According to PBEsol, La2ZnNiO6 (R-3) (on the lattice of La2ZnPtO6) has a calculated smallest direct gap of 0.921 eV.
According to r2SCAN, CdZn3O4 (P-4m2) (on the lattice of MgZn3O4) has a calculated smallest direct gap of 0.715 eV. Measurements on CdZn3O4 (alloy, P63mc) find a band gap of 2.46 eV (film, near-band-edge luminescence).
According to HSE06+D3, Be2F3I (Cm) has a calculated smallest direct gap of 6.111 eV.
According to HISS, Cd3Hg2SeTe4 (R3m) has a calculated smallest direct gap of 0.960 eV and a hole mass (harmonic mean over directions) of 0.165 m_e.
According to HSE06+D3(BJ), InAlS3 (R3m) (+2.25% biaxial strain in the (0001) plane) has a calculated smallest direct gap of 2.701 eV.
According to LDA, SiC (#136) has a calculated smallest direct gap of 2.779 eV. Experiment gives SiC (cubic, F-43m) a smallest direct gap of 6.0 eV (300 K).
According to HSE06, CaPbSO$_{6}$ (#149) has a calculated smallest direct gap of 3.457 eV.
According to HSE06, InGaZnO4 (R3m) (-4.5% uniaxial strain along [11-20]) has a calculated smallest direct gap of 2.940 eV, an energy relative to the unstrained cell of 14.17 meV/atom and a uniaxial stress, positive in tension of -8.816 GPa. Experimentally, unstrained InGaZnO4 (R-3m) has a band gap of 3.27 eV (powder, optical gap).
At the HSE06 level, Mg3Ge2ZnO6 (Pm) (on the lattice of Mg3Sn2ZnO6) shows a calculated smallest direct gap of 3.505 eV.
According to HSE06, Na2AgBi (Cmcm) has a calculated smallest direct gap of 1.004 eV and a hole mass (harmonic mean over directions) of 0.380 m_e.
According to HSE06, ordered AuIn$_{0.5}$Ga$_{0.5}$S$_{2}$ (#82) has a calculated smallest direct gap of 0.676 eV and a hole mass (harmonic mean over directions) of 0.282 m_e.
According to GLLB-SC, NaSrInF$_{6}$ (#149) (external pressure of 7.5 GPa) has a calculated smallest direct gap of 10.28 eV.
At the r2SCAN+rVV10 level, Ba$_{3}$PtO$_{4}$ (#139) shows a calculated smallest direct gap of 2.126 eV.
According to evGW@r2SCAN, zinc-blende AlN (uniaxial [001] strain of +4.5%, laterally clamped) has a calculated smallest direct gap of 6.225 eV. When AlN (F-43m) is measured, the smallest direct gap is 5.93 eV (film, spectroscopic ellipsometry).
At the HSE12 level, B4P2AsSb (Amm2) (at 10 GPa) shows a calculated smallest direct gap of 1.572 eV.
At the PBEsol level, Cs2TiSe3 (Cmcm) (-2% biaxial strain in the (010) plane) shows a calculated smallest direct gap of 0.570 eV.